First-principles data

| crystal | space group | system | experimental value | theory | remark | result |
|---|---|---|---|---|---|---|
| KNaCl2 | P-3m1 | +1.5% biaxial strain in the (0001) plane, other dimensions held | - | TASK | - | conduction-band effective mass 0.49 mₑ |
| LuNbO4 | P-4m2 | - | - | GGA-PBE | - | direction-averaged hole mass m$_h$ (harmonic mean) 1.431 mₑ |
| ordered CeCd$_{0.5}$Hg$_{0.5}$O$_3$ | R32 | biaxially strained by +3.6% in the (11-20) plane | - | GGA-PBEsol | - | strain energy 15.71 meV atom⁻¹; avg. in-plane stress (+ = tension) 4.705 GPa |
| ZnO | P42/mnm | - | ZnO (P63mc): Young's modulus = 127 GPa; ZnO (hexagonal, P63mc): shear modulus = 45 GPa (polycrystal, 293 K) | GGA-PBEsol | - | shear modulus (VRH average) 32.40 GPa; isotropic Young's modulus in the Voigt–Reuss–Hill (VRH) scheme 89.87 GPa; C$_{11}$ 150.9 GPa; C$_{12}$ 105.7 GPa; C$_{13}$ 122.3 GPa |
| ordered LuGa$_{0.5}$Al$_{0.5}$O$_3$ | R3 | - | - | DFT-LDA | - | E$_f$ -3.38 eV/atom |
| 2H-SiC | - | -1.5% axial strain along [11-20] at fixed cross-section | unstrained SiC (cubic, F-43m): smallest direct gap = 6.0 eV (300 K) | GW (G0W0 from PBE) | - | calculated min. direct gap 5.054 eV |
| Sr2SnRuO6 | I4/m | - | - | WC | - | DOS within ~0.2 eV of E$_F$ 0.480 states/eV per atom; spin polarisation near the Fermi level -99.58 %; maximum site-projected spin moment 1.338 μ_B |
| ZrNF | F-43m | - | - | vdW-DF-C09 | - | E$_f$ -2.70 eV/atom |
| WTi$_3$O$_8$ | C2/m | - | - | SCAN | - | calculated electronic band gap 0.00 eV |
| Ta$_2$O$_5$ | Pmm2 | - | Ta2O5 (Amm2): band gap = 4.0 eV (powder, diffuse reflectance) | GGA-PBE | - | calculated min. direct gap 2.662 eV |
| beta-tin-type InSb | - | biaxially strained by +1.6% in the (001) plane | - | PBE+D3(BJ) | - | DOS within ~0.2 eV of E$_F$ 0.426 states/eV per atom; avg. Fermi velocity v$_F$ 11.72 10⁵ m/s; avg. in-plane stress (+ = tension) 2.102 GPa |
| InAu$_2$Sb$_3$ | P3m1 | 1.5 GPa | - | r²SCAN | - | cell parameter a 4.470 Å; cell parameter along the c axis 10.40 Å; mass density 8.062 g/cm3; mean nearest-neighbour distance 2.670 Å; average distance from the Au site to its 4 nearest neighbors 2.654 Å |
| ordered W$_{0.25}$Mo$_{0.75}$Se$_{0.5}$Te$_{1.5}$ | Cm | -1.5% axial strain along [010] at fixed cross-section | - | rev-vdW-DF2 | doubtful | conduction-band effective mass 0.51 mₑ |
| AuLaH$_4$ | Cmmm | 4.5 GPa | - | PBE+D3(BJ) | - | cell parameter a 4.626 Å; b lattice parameter 6.518 Å; cell parameter along the c axis 4.526 Å; mass density 8.273 g/cm3; mean nearest-neighbour distance 1.753 Å; average distance from the La site to its 10 nearest neighbors 2.407 Å |
| BaSnO2 | P4mm | -2.25% biaxial strain in the (001) plane | - | PET-OMAD-S (machine-learned potential) | - | strain energy 7.183 meV atom⁻¹; avg. in-plane stress (+ = tension) -1.424 GPa |
| ordered Cd$_{0.5}$Mg$_{0.5}$Se | P3m1 | - | - | GGA-PBEsol | - | lowest ω$_{opt}$(Γ) (< 0 if imaginary) 40.61 1/cm |
| SnSeTe | P-6m2 | - | - | DFT-LDA | - | DOS within ~0.2 eV of E$_F$ 0.608 states/eV per atom |
| Cs$_2$Co$_4$Zn$_2$O$_7$ | P4$_2$/mnm | - | - | PBE+U | - | E$_f$ -1.38 eV/atom |
| PtPdSi2 | Pmc21 | - | - | GGA-PBEsol | - | DOS within ~0.2 eV of E$_F$ 0.240 states/eV per atom |
| Cd2SiMoO7 | Cm | -1% uniaxial strain along [010] | - | GGA-PBEsol | - | distance from molybdenum to the furthest atom in its first coordination sphere 1.830 Å; avg. transverse strain ε$_T$ 0.328 % |
| Li4PbSe2I2 | P4/mmm | +1.2% uniaxial strain along [100] | - | HSE06@PBE | - | calculated electronic band gap 1.38 eV |
| NiAs-type PtSb | P6$_3$/mmc | - | - | LDA (VWN) | - | DOS within ~0.2 eV of E$_F$ 0.480 states/eV per atom; avg. Fermi velocity v$_F$ 7.493 10⁵ m/s |
| AlN | Fm-3m | biaxially strained by +1.6% in the (111) plane | unstrained AlN (rock-salt, Fm-3m): a = 4.05 Å; unstrained AlN (wurtzite, P63mc): density = 3.26 g/cm³ (300 K) | r²SCAN | - | cell parameter a 4.074 Å; mass density 4.027 g/cm3; mean nearest-neighbour distance 2.037 Å; shortest center-to-vertex distance in the Al coordination polyhedron 2.037 Å; distance from aluminum to the furthest atom in its first coordination sphere 2.037 Å; lattice strain Δd/d$_0$ of the (111) planes -0.220 % |
| Y2Se2HI | Pmm2 | +3% biaxial strain in the (010) plane | - | GGA-PBEsol | - | strain energy 10.66 meV atom⁻¹; avg. in-plane stress (+ = tension) 2.355 GPa |
| TiPt$_2$NiSi$_4$ | Pm | biaxially strained by -2% in the (010) plane | - | PET-OMat-S (machine-learned potential) | - | average volume per atom 14.6 Å^3/atom |
| ordered Ge$_{0.25}$Si$_{0.75}$ | P3m1 | - | - | AM05 | - | direction-averaged hole mass m$_h$ (harmonic mean) 0.206 mₑ |
| B$_6$P | R-3m | 1.5 GPa | - | MACE-MPA-0 (machine-learned potential) | - | average volume per atom 8.9 Å^3/atom |
| Cs$_2$HgCl$_4$ | P2$_1$ | biaxially strained by +1.6% in the (010) plane | - | GLLB-SC | - | calculated min. direct gap 5.213 eV |
| Hf$_2$CN | C2/m | C2/m configuration | - | DFT-LDA | - | DOS within ~0.4 eV of E$_F$ 0.209 states/eV per atom |
| IrRh | P4/mmm | -2.25% (001) biaxial strain, out-of-plane dimension fixed | - | GGA-PBE | without LO-TO splitting | highest phonon wavenumber at q = 0 (without LO–TO splitting) 229 1/cm |
| Cs2NaSbCl6 double perovskite | Fm-3m | - | a = 10.778 Å (X-ray powder diffraction) | GGA-PBEsol | - | cell parameter a 10.72 Å; mass density 3.364 g/cm3; mean nearest-neighbour distance 2.873 Å |
| NASICON-type CaTi$_4$P$_6$O$_{24}$ | - | +2.25% axial strain along [0001] at fixed cross-section | - | PW91 | - | calculated min. direct gap 2.826 eV |